HfTiSi4 (F222), +1% uniaxial strain along [001] by MACE-MPA-0 (machine-learned potential) => cell volume per atom 15.2 A^3/atom
alpha-WB, -2% biaxial strain in the (001) plane by PBE (remark: doubtful: the run may have ended in a false, metastable or unconverged electronic or spin state) => average DOS within approximately ±0.2 eV of the Fermi level 0.284 states/eV per atom
PbSn₂C₃ (P3m1), -1% uniaxial strain along [0001] by GW (G0W0 from PBE) => computed minimum vertical band gap 0.349 eV
TiNF (F-43m) by GW (G0W0 from LDA) => computed minimum vertical band gap 3.409 eV
HgCl (I4/mmm), -1% biaxial strain in the (100) plane by LDA => computed energy band gap 1.86 eV; vs measured: unstrained HgCl (I4/mmm): band gap 3.5 eV
B2 NiMn by r2SCAN => cell volume per atom 12.5 A^3/atom; vs measured: volume 13.23 Å³/atom (diffraction)
La2NiO4 (Fmmm) by PBE (remark: doubtful: it includes the strain energy of another functional's geometry) => enthalpy of formation -2.75 eV per atom
TaNbBi2 (Imm2) by PBEsol => VRH shear modulus G 49.43 GPa, Young's modulus E in the Hill approximation 131.0 GPa, Hill-averaged Poisson ratio 0.325, polycrystalline longitudinal sound velocity 3.852 km s⁻¹, shear sound speed (polycrystalline) 1.962 km s⁻¹, Debye temperature from elastic wave velocities 232.3 K
Sr3B2V3O12 (P-62m) by PBE+U => magnetic moment per atom 0.15 Bohr magnetons per atom
InGaAl₂Sb₄ (Cm) by PBE => enthalpy of formation -0.14 eV per atom
NiPd (P-3m1) by SevenNet-l3i5 (machine-learned potential) => cell volume per atom 13.6 A^3/atom
ordered Mg₀.₅Zn₀.₅O (P4/mmm), -2.25% biaxial strain in the (100) plane by LDA => static dielectric constant κ 14.1